Calculated properties

HSE06@PBE run on (11-20)-oriented trigonal HfSiC2 surface (P3m1, No. 156), thickness t = 8.3 Å finished: theoretical minimum direct energy gap = 1.532 eV
DFT-PBEsol run on triclinic Zr2Ti2Si3Ge (P1, No. 1) finished: a = 3.679 angstrom, b-axis lattice constant = 5.168 angstrom, lattice constant c = 7.272 angstrom
DFT (r2SCAN) run on orthorhombic SnAl2O4 (Ama2, No. 40) finished: m_h* (harmonic average over directions) = 1.723 m0
DFT-PBEsol run on trigonal In2NP (P3m1, No. 156), neutral vacancy on the nitrogen sublattice, supercell of 36 atoms finished: near-Fermi-level density of states (DOS, window half-width ≈ 0.4 eV) = 0.174 states/eV per atom
DFT (LDA) run on GaSe (P-6m2) (remark: doubtful: it includes the strain energy of another functional's geometry) finished: formation energy from the elements = -0.55 eV/atom [observed: formation enthalpy -159 kJ/mol (298 K)]
DFT-PBE run on rhombohedral HfZrC2 (R-3m, No. 166), neutral vacancy on the carbon sublattice, supercell of 28 atoms finished: near-Fermi-level density of states (DOS, window half-width ≈ 0.4 eV) = 0.195 states/eV per atom
DFT-PBE run on rhombohedral Al2AsSb (R3m, No. 160), neutral antimony on the aluminum site (next to 3 As and 1 Sb), supercell of 28 atoms finished: mean outward relaxation of the nearest neighbours around the defect = 0.261 angstrom, greatest distance moved by any host atom = 0.333 angstrom
PW91 run on PtPdGeSi (Pmn21), (100) surface, 5.3 Å film (remark: doubtful: it includes the strain energy of another functional's geometry) finished: E_surf = 1.23 J/m²
rSCAN run on LiRhB2 (P-6m2) (remark: doubtful: the average over energy may be far from the value at the Fermi level itself, and can even change the other way) finished: near-Fermi-level density of states (DOS, window half-width ≈ 0.4 eV) = 0.358 states/eV per atom
RPBE run on FeAsTe3, sheet (remark: doubtful) finished: near-Fermi-level density of states (DOS, window half-width ≈ 0.4 eV) = 0.662 states/eV per atom, spin polarisation near the Fermi level = -55.58 %
DFT-PBEsol run on rhombohedral ScInN2 (R-3m, No. 166), neutral vacancy on the scandium sublattice, pure-element reservoirs, 28-atom supercell finished: E_f = 9.00 eV
DFT (r2SCAN) run on cubic lead ferrotantalate (Fm-3m, No. 225), neutral iron on the tantalum site, supercell of 40 atoms (remark: not the ground state) finished: net spin magnetic moment per cell = 23 μ_B, maximum atom-resolved spin moment = 3.984 μ_B
MACE-MPA-0 (machine-learned potential) run on cubic Si7C (P-43m, No. 215) finished: mixing energy relative to C and Si in the Fd-3m structure = 169.5 meV atom⁻¹
HSE06@PBE run on (110)-oriented cubic cadmium monosulfide surface (F-43m, No. 216), thickness t = 12.6 Å finished: theoretical minimum direct energy gap = 2.332 eV [observed: bulk CdS (sphalerite, F-43m): band gap 2.42 eV (298 K)]
DFT-PBEsol run on trigonal ZrTa2C3 (P-3m1, No. 164), neutral vacancy on the carbon sublattice (site 3 of 4), pure-element reservoirs, 36-atom supercell finished: E_f = 0.92 eV
DFT-PBEsol run on orthorhombic W2CuAl5 (Cmmm, No. 65), chromium-on-tungsten substitution (next to 12 Al), 25% Cr doping, +1.6% biaxial strain in the (110) plane finished: near-Fermi-level density of states (DOS, window half-width ≈ 0.4 eV) = 0.277 states/eV per atom, net spin magnetic moment per cell = 0.000 μ_B, maximum atom-resolved spin moment = 0.000 μ_B
PBE+D3 run on (10-10)-oriented hexagonal SnGe surface (P6_3mc, No. 186), slab thickness 3.7 Å, H-passivated finished: ionization potential (IP) = 4.58 eV
DFT-PBE run on (100)-oriented tetragonal WGeSi surface (I4mm, No. 107), thickness t = 8.1 Å finished: E_surf = 2.21 J/m²
DFT-PBE run on (010)-oriented monoclinic HfNbAl6 surface (C2/m, No. 12), thickness t = 9.7 Å finished: average nearest-neighbor distance = 2.714 angstrom, distance between the top and bottom atomic planes of the slab = 7.941 angstrom, shortest interatomic contact = 2.643 angstrom
PBE0@PBE run on monoclinic InGa2Al3As2P4 (Cm, No. 8) finished: theoretical VBM–CBM gap = 2.71 eV
DFT-PBEsol run on cubic Cr3Ga (Pm-3n, No. 223), germanium-on-gallium substitution, 12.5% Ge doping finished: near-Fermi-level density of states (DOS, window half-width ≈ 0.4 eV) = 0.667 states/eV per atom
DFT-PBE run on monoclinic Hg2Zn3S5 (Cm, No. 8), nitrogen-on-sulfur substitution (site 2 of 5), on 1 of 15 sublattice sites (remark: doubtful: it includes the strain energy of another functional's geometry) finished: substitution energy E_sub = 2.86 eV
DFT-PBE run on orthorhombic CrNbSe4 (Pmn2_1, No. 31), sheet, 1 monolayer finished: E_vac − E_F = 5.12 eV
DFT-PBE run on (10-10)-oriented ε-tantalum(III) nitride surface (P-62m, No. 189), thickness t = 15.0 Å finished: E_vac − E_F = 3.38 eV [observed: TaN (phase not stated): work function 4.3 eV (film, approximate, gate metal)]
PET-OMat-S (machine-learned potential) run on (11-20)-oriented rhombohedral SnGeSSe surface (R3m, No. 160), thickness t = 6.0 Å finished: E_surf = 0.33 J/m²
PW91 run on monoclinic HfNbN2 (C2/m, No. 12) finished: near-Fermi-level density of states (DOS, window half-width ≈ 0.2 eV) = 0.341 states/eV per atom
DFT-PBE run on monoclinic LiScBi2O7 (C2, No. 5), nitrogen-on-oxygen substitution (site 3 of 4), 14.3% N doping finished: theoretical widest band gap in the vicinity of the Fermi level = 2.550 eV, theoretical HOMO-LUMO energy gap ΔE_HL = 0.517 eV
r²SCAN+rVV10 run on iron ditelluride, (010) film, about 9 Å thick, with selenium in place of the outermost tellurium finished: net magnetization = 0.49 Bohr magnetons per atom
DFT-PBE run on (010)-oriented orthorhombic TaNbN2 surface (Pmc2_1, No. 26), thickness t = 11.5 Å finished: E_vac − E_F = 3.87 eV
PBE+D3(BJ) run on monoclinic NbSnS4 (P2/m, No. 10), neutral interstitial sulfur, supercell of 24 atoms finished: near-Fermi-level density of states (DOS, window half-width ≈ 0.4 eV) = 0.309 states/eV per atom
PET-MAD-S 1.6 (machine-learned potential) run on tetragonal Ge2SiC (P-4m2, No. 115), neutral vacancy on the germanium sublattice, pure-element reservoirs, 32-atom supercell finished: E_f = 1.68 eV
DFT-PBEsol run on orthorhombic TiSn3O8 (Cmmm, No. 65), neutral vacancy on the tin sublattice (site 2 of 2), supercell of 24 atoms (remark: doubtful) finished: net spin magnetic moment per cell = 3.943 μ_B, maximum atom-resolved spin moment = 0.571 μ_B